honeycomb lithium iridate was studied in PBE0, where its orientation-averaged shear modulus G equals 49.0 GPa, its isotropic modulus of elasticity E equals 127 GPa, its effective isotropic Poisson ratio equals 0.291, its C11 equals 167 GPa, its C12 equals 70.8 GPa and its C13 equals 61.7 GPa.

zinc-blende InP (F-43m) was studied in vdW-DF-cx, where its orientation-averaged shear modulus G equals 30.8 GPa, its isotropic modulus of elasticity E equals 79.9 GPa, its effective isotropic Poisson ratio equals 0.296, its C11 equals 91.6 GPa, its C12 equals 52.2 GPa and its C13 equals 52.2 GPa. As measured, InP (F-43m) has a shear modulus of 34.3 GPa (isotropic average of measured elastic constants), a Young's modulus of 86 GPa, a Poisson's ratio of 0.369 (zincblende, single crystal, 300 K, stress and transverse strain within {111} plane, from measured elastic constants, ultrasonic wave velocities), a C11 of 101.1 GPa and a C12 of 56.1 GPa.

Within LAK, alpha-PbAlO(BO3) is found to have an orientation-averaged shear modulus G of 53.4 GPa, an isotropic modulus of elasticity E of 134 GPa, an effective isotropic Poisson ratio of 0.249, a C11 of 90.1 GPa, a C12 of 38.6 GPa and a C13 of 87.9 GPa.

Ti3AlC2 (P63/mmc) was studied in RPBE, where its orientation-averaged shear modulus G equals 123 GPa, its isotropic modulus of elasticity E equals 290 GPa, its effective isotropic Poisson ratio equals 0.179, its C11 equals 341 GPa, its C12 equals 72.0 GPa and its C13 equals 63.1 GPa. In the lab, Ti3AlC2 (P63/mmc) shows a shear modulus of 124 GPa (295 K, pulse-echo ultrasound), a Young's modulus of 300 GPa (312 MAX phase) and a Poisson's ratio of 0.2 (295 K, pulse-echo ultrasound).

Within r2SCANh, orthorhombic chromium(III) oxide chloride (Pmmn) is found to have an orientation-averaged shear modulus G of 26.9 GPa, an isotropic modulus of elasticity E of 65.1 GPa, an effective isotropic Poisson ratio of 0.210, a C11 of 189 GPa, a C12 of 32.0 GPa and a C13 of 6.4 GPa.

Within DFT (PBE), alpha-titanium (P63/mmc) is found to have an orientation-averaged shear modulus G of 47.6 GPa, an isotropic modulus of elasticity E of 125 GPa, an effective isotropic Poisson ratio of 0.314, a C11 of 177 GPa, a C12 of 81.3 GPa and a C13 of 76.0 GPa. When Ti (P63/mmc) is measured, the shear modulus is 43.4 GPa (single crystal, Hill average of measured single-crystal constants), the Young's modulus is 110 GPa (approximate), the Poisson's ratio is 0.32 (polycrystal, 295 K), the C11 is 162.4 GPa (single crystal, 300 K), the C12 is 92 GPa (hcp alpha, single crystal, ultrasonic) and the C13 is 69 GPa (hcp, single crystal, 298 K).

cubic dimagnesium germanide was studied in optB88-vdW, where its orientation-averaged shear modulus G equals 44.3 GPa, its isotropic modulus of elasticity E equals 103 GPa, its effective isotropic Poisson ratio equals 0.165, its C11 equals 112 GPa, its C12 equals 21.3 GPa and its C13 equals 21.3 GPa. In experiments on Mg2Ge (Fm-3m), the shear modulus is 46.9 GPa (single crystal, isotropic average of measured single-crystal elastic constants), the C11 is 118 GPa (single crystal, 298 K, adiabatic) and the C12 is 23 GPa.

pyrite-type nickel disulphide was studied in RPBE, where its orientation-averaged shear modulus G equals 47.7 GPa, its isotropic modulus of elasticity E equals 119 GPa, its effective isotropic Poisson ratio equals 0.250, its C11 equals 133 GPa, its C12 equals 52.8 GPa and its C13 equals 52.8 GPa.

Within BLYP, zircon-type lutetium(III) phosphate (I41/amd) is found to have an orientation-averaged shear modulus G of 66.1 GPa, an isotropic modulus of elasticity E of 170 GPa, an effective isotropic Poisson ratio of 0.288, a C11 of 241 GPa, a C12 of 25.7 GPa and a C13 of 93.4 GPa. In the lab, LuPO4 (I41/amd) shows a shear modulus of 73.3 GPa (Hill average of elastic constants measured by Brillouin scattering), a Young's modulus of 192.1 GPa (Hill average of elastic constants measured by Brillouin scattering), a Poisson's ratio of 0.31 (Hill average of elastic constants measured by Brillouin scattering), a C11 of 320 GPa (Brillouin scattering), a C12 of 36 GPa (Brillouin scattering) and a C13 of 115 GPa (Brillouin scattering).

Ti3GeC2 MAX phase was studied in hybrid DFT (HSE06), where its orientation-averaged shear modulus G equals 146 GPa, its isotropic modulus of elasticity E equals 350 GPa, its effective isotropic Poisson ratio equals 0.201, its C11 equals 397 GPa, its C12 equals 105 GPa and its C13 equals 96.5 GPa. Measurements on it find a shear modulus of 141 GPa (speed of sound), a Young's modulus of 343 GPa (312 MAX phase) and a Poisson's ratio of 0.19.

Within BLYP, D024 TiNi3 is found to have an orientation-averaged shear modulus G of 81.7 GPa, an isotropic modulus of elasticity E of 211 GPa, an effective isotropic Poisson ratio of 0.294, a C11 of 290 GPa, a C12 of 118 GPa and a C13 of 106 GPa.

Within PBE0, cubic nickel(II) chromite (Fd-3m) is found to have an orientation-averaged shear modulus G of 67.2 GPa, an isotropic modulus of elasticity E of 181 GPa, an effective isotropic Poisson ratio of 0.349, a C11 of 260 GPa, a C12 of 169 GPa and a C13 of 169 GPa. Experimentally, it has a C11 of 252 GPa (spinel) and a C12 of 140 GPa (spinel).